formula & symmetry & system & method & remark & result & experimental value \\
\hline
Al2O3 & R3m & -1.2% biaxial strain in the (10-10) plane & PET-MAD-S 1.6+D3(BJ) (machine-learned potential) & - & volume 9 Å³/atom & unstrained Al2O3 (R-3c): volume = 8.50 Å³/atom (diffraction) \\
KInO2 & P63/mmc & (11-20) in-plane biaxial strain of +2% & DSH & - & calculated band gap 4.9 eV & - \\
Y3TeS2 & P-3m1 & - & DFT (PBEsol) & - & volume 23 Å³/atom & - \\
Sr2IrZnC & P4/mmm & lattice parameters set to Sr2IrAuC values & r²SCAN+SOC & - & density of states within about 0.2 eV of the Fermi level 0.462 states/eV per atom & - \\
KNaSrSn & F-43m & - & DFT (PBEsol) & - & calculated smallest direct gap 0.875 eV & - \\
SrBi2O4 & R-3m & +1.5% [11-20] uniaxial strain & rVV10 & - & lattice constant c 29.51 Å; density 6.822 g/cm³; mean distance to the nearest neighbour 2.204 Å; shortest distance from Sr to its first shell of neighbours 2.568 Å; longest distance from Sr to its first shell of neighbours 2.589 Å; mean transverse strain -0.648 % & unstrained SrBi2O4 (C2/m): density = 7.392 g/cm³ (from XRD lattice parameters) \\
PtIrGe2 & Pmc21 & - & hybrid DFT (HSE06) & - & volume 16 Å³/atom & - \\
HfNiAg & I4mm & - & DFT (r2SCAN) & - & formation energy -0.2 eV/atom & - \\
pyrite-type SnO2 & Pa-3 & -0.5% uniaxial strain along [111] & N12 & - & volume 11 Å³/atom & unstrained SnO2 (P42/mnm): volume = 11.92 Å³/atom (diffraction) \\
K6OTe2 & Fm-3m & - & GW (G₀W₀@HSE06) & - & calculated band gap 2.8 eV & - \\
Ge5SSeTe3 & Cm & - & optB88-vdW & doubtful: it includes the strain energy of another functional's geometry & formation energy -0.2 eV/atom & - \\
barium metavanadate (BaV2O6) & C2/m & - & GAM & - & calculated smallest direct gap 2.663 eV & - \\
NbW3 & Immm & 8 GPa & SevenNet-0 (machine-learned potential) & - & lowest optical phonon at the zone centre (negative if imaginary) 81.12 cm⁻¹ & - \\
Hf2Ge & I4/mcm & -0.5% [110] uniaxial strain & PET-MAD-S 1.6 (machine-learned potential) & without LO-TO splitting & highest zone-center phonon frequency 234 cm-1 & - \\
Al4PAs2Sb & P-4m2 & - & optB88-vdW & - & calculated band gap 1.1 eV & - \\
RbScTe2 & P-3m1 & - & DFT (PBEsol) & - & formation energy -1.2 eV/atom & - \\
chalcopyrite ZnGeAs2 & I-42d & - & PET-OMAD-S+D3(BJ) (machine-learned potential) & - & formation energy -0.1 eV/atom & formation enthalpy = -73.2 kJ/mol \\
MoPt & Pmma & -1.6% biaxial strain in the (010) plane & DFT (r2SCAN) & - & lattice constant a 4.404 Å; lattice constant b 2.759 Å; lattice constant c 4.875 Å; density 16.31 g/cm³; mean distance to the nearest neighbour 2.721 Å; shortest distance from Pt to its first shell of neighbours 2.726 Å & MoPt (Pmma): a = 4.475, b = 2.729, c = 4.914 Å (on the paper's own axes); unstrained MoPt (phase not stated): density = 15.7 g/cm³ (approximate) \\
BiTeF & P3m1 & +1.6% uniaxial strain along [11-20] & HSE06+D3 & - & lowest optical phonon at the zone centre (negative if imaginary) 68.94 cm⁻¹ & - \\
Mg9InSn2 & P4/mmm & - & DFT (r2SCAN) & - & formation energy -0.1 eV/atom & - \\
Sn5PbAs6 & Cm & lattice parameters set to Sn5GeAs6 values & PET-MAD-S 1.6+D3(BJ) (machine-learned potential) & - & lowest optical phonon at the zone centre (negative if imaginary) 33.95 cm⁻¹ & - \\
TaNb5N6 & R32 & - & DFT (PBEsol) & - & density of states within about 0.4 eV of the Fermi level 0.145 states/eV per atom; shear modulus (Hill average) 231.2 GPa; Young's modulus (Hill average) 566.0 GPa; elastic constant C11 611.1 GPa; elastic constant C12 223.6 GPa; elastic constant C13 150.5 GPa & - \\
Ag2CdSnTe4 & I-42m & - & revTPSS & doubtful: it includes the strain energy of another functional's geometry & formation energy -0.1 eV/atom & - \\
Cs2TaOBrCl4 & I4mm & - & DFT (LDA) & - & hole mass (harmonic mean over directions) 0.925 m_e; energy of mixing from Cs2TaOCl5 and Cs2TaOBr5 in the I4mm structure 1.653 meV/atom & - \\
ordered Ga0.25Al0.75N & P-43m & - & DFT (PBEsol) & - & volume 11 Å³/atom & - \\
LiZrNO & P-6m2 & - & DFT (LDA) & - & volume 12 Å³/atom & - \\
D022 TaAl3 & I4/mmm & +2.25% shear strain between [100] and [001] & DFT (LDA) & - & lowest optical phonon at the zone centre (negative if imaginary) 162.3 cm⁻¹ & - \\
HfSn2S3Se3 & P3m1 & - & TM & - & hole mass (harmonic mean over directions) 0.338 m_e & - \\
Cs4OBrI & I4mm & - & r²SCAN+D3(BJ)-ATM & doubtful & hole mass (harmonic mean over directions) 1.087 m_e & - \\
Ti2IrSi5 & C222 & - & PBEsol+DMFT & - & largest lasting moment of a d shell in the paramagnet 0.125 μB; largest instantaneous moment of a d shell 1.644 μB; mass enhancement of the quasiparticles 1.091 & - \\
paraguanajuatite (bismuth(III) selenide) & - & +2.4% [11-20] uniaxial strain & PET-OMAD-S+D3(BJ) (machine-learned potential) & - & lowest optical phonon at the zone centre (negative if imaginary) 41.06 cm⁻¹ & - \\
LuTaS4 & C2/c & +1.5% [001] uniaxial strain & hybrid DFT (HSE06) & - & volume 21 Å³/atom & - \\